Q: What does PET-OMat-S (machine-learned potential) give for niobium diphosphide (NbP2) (space group C2/m, #12) (+0.5% biaxial strain in the (001) plane)?
A: The volume is 16 Å³/atom.

Q: What does PBEsol give for Lu3AgO6 (space group P-1)?
A: The volume is 13 Å³/atom.

Q: What does PET-OMAD-S (machine-learned potential) give for Cu2HgSiSe4 (space group I-42m) (-1.5% biaxial strain in the (001) plane)?
A: The volume is 22 Å³/atom.

Q: What does LDA give for AsBrCl2 (space group P1, #1) (at 2 GPa)?
A: The volume is 24 Å³/atom.

Q: What does rMS-RPBEl give for L10 PdCu (space group P4/mmm)?
A: The volume is 13 Å³/atom.
Experiment gives PdCu (Pm-3m) a volume of 13.34 Å³/atom (diffraction).

Task: estimate the PET-OMat-S (machine-learned potential) result for Ca3S4Sr (space group P4/mmm, #123) (+0.75% uniaxial strain along [110]).
Answer: volume 25 Å³/atom

Q: What does HSE06+D3(BJ) give for Pt3SSe3Te2 (space group P3m1, #156) (remark: doubtful: it relaxed to a cell whose proportions differ from the given one's by over 8%)?
A: The volume is 20 Å³/atom.

Task: estimate the PET-OMat-S (machine-learned potential) result for C3NbSiW (space group P3m1, #156).
Answer: volume 13 Å³/atom

Q: What does PET-OMat-S (machine-learned potential) give for PdPt2Sb2 (space group R-3m, #166)?
A: The volume is 20 Å³/atom.

Task: estimate the r2SCAN result for AlAs2In3P2 (space group Amm2, #38) (+1.5% uniaxial strain along [001]).
Answer: volume 26 Å³/atom

Q: What does PBEsol+D3 give for zinc-blende GaAs (space group F-43m) (+1% biaxial strain in the (110) plane)?
A: The volume is 23 Å³/atom.
Experiment gives unstrained GaAs (F-43m) a volume of 22.59 Å³/atom (diffraction).

Task: estimate the r2SCAN+SOC result for GeHf (space group Cmcm, #63).
Answer: volume 18 Å³/atom